Compound & Space group & System & Method & Theoretical E$_g$ [eV] & expt. \\
\hline
Na$_4$BaAs$_2$ & R$\bar{3}$m & - & DD-RSH-CAM & 1.11 & - \\
B4 magnesium selenide & - & +1.2% (11$\bar{2}$0) biaxial strain & DD-r2SCANH & 4.42 & unstrained MgSe (zinc blende, F-43m): band gap 4.05 eV (300 K) \\
monoclinic ordered WReTe$_{0.5}$S$_{0.5}$Se$_{3}$ & Pm & - & DFT-LDA & 0.00 & - \\
lanthanum vanadate & I4$_1$/a & pressure: 1.5 GPa & HSE06 hybrid DFT & 4.69 & LaVO4 (P21/c): optical gap 3.4 eV (roughly, from a Tauc plot that assumes an indirect gap, at room temperature, by diffuse reflectance, on a polycrystal) \\
LiLuAg & P$\bar{6}$2m & - & WC & 0.00 & - \\
YCs$_2$BiSeS$_3$ & Pm & - & HSE06 hybrid DFT & 2.50 & - \\
AgCd$_2$InO$_4$ & I$\bar{4}$2m & with the lattice vectors of AgZn$_2$InO$_4$ & HSE06 hybrid DFT & 0.55 & - \\
Na4AuBr3 & Cmmm & - & HSE06 hybrid DFT & 2.94 & - \\
MgCu$_2$S$_2$ & R$\bar{3}$m & with the lattice vectors of MgCu$_2$Se$_2$ & HSE12s & 1.57 & - \\
RbSiH$_2$ & C2 & - & BEEF-vdW & 2.07 & - \\
CaBiO$_2$Cl & P2$_1$/m & - & HSE06 hybrid DFT & 4.64 & - \\
Ga3Al3N4As2 & P3m1 & - & GGA-PBEsol & 0.00 & - \\
Rh$_3$Si & P4/mmm & - & HSE06 hybrid DFT & 0.00 & - \\
SnGe$_3$C$_2$ & P3m1 & +1.6% (0001) biaxial strain & HSE06 hybrid DFT & 0.00 & - \\
Zn$_2$STe & R3m & - & HSE06 hybrid DFT & 1.28 & ZnS0.5Te0.5 (alloy): band gap 2.36 eV \\
V$_3$Mo$_2$ & I4/mmm & with the lattice vectors of Ti$_3$Mo$_2$ & HSE12+SOC & 0.00 & - \\
Cs2HfBr5I & I4mm & +2% uniaxial strain along [110] & HSE06 hybrid DFT & 3.77 & - \\
AlB2-type manganese diboride & - & +1.12% shear, axes [0001] and [11$\bar{2}$0] & optB88-vdW & 0.00 & unstrained MnB2 (P6/mmm): band gap 0 eV (a metal, no gap) \\
InGa3As4 & I-42m & at 6 GPa & DD-PBE0 & 1.13 & In0.25Ga0.75As (alloy, F-43m): band gap 1.18 eV (film, strained on GaAs, optical measurement) \\
CsRbCdZn2O4 & Cm & - & GGA-PBEsol & 1.28 & - \\
MoGeP & P4/nmm & - & WC & 0.00 & - \\
VTiSiGe3 & C2 & - & HSE06 hybrid DFT & 0.00 & - \\
rhombohedral perovskite lanthanum gallate & - & +2.4% (0001) biaxial strain & HSE06 hybrid DFT & 4.97 & unstrained LaGaO3 (orthorhombic perovskite, Pnma): band gap 4.4 eV \\
AgCOBr & Pmn2$_1$ & - & HSE06+D3 & 3.98 & - \\
IrCo & Fddd & - & HSE06 hybrid DFT & 0.00 & - \\
Sc$_2$Pt$_2$Zn & C2/m & - & HISS & 0.00 & - \\
ScTiZr$_6$Cu$_4$ & I4mm & - & GGA-PBEsol & 0.00 & - \\
Al$_2$GaAs$_3$ & R3 & with the lattice vectors of Al$_2$GaP$_3$ & HSE06 hybrid DFT & 2.02 & - \\
KZrSbO5 & C2/c & - & DD-RSH-CAM & 5.50 & - \\
SrTl$_2$P$_2$ & P6$_3$/mmc & - & optPBE-vdW & 0.00 & - \\
chalcopyrite magnesium silicon arsenide & I$\bar{4}$2d & -3% (001) biaxial strain & B3PW91 & 2.59 & unstrained MgSiAs2 (I-42d): optical gap 1.83 eV (at an unstated temperature) \\
InGaSTe & P$\bar{3}$m1 & - & DFT-LDA & 0.00 & - \\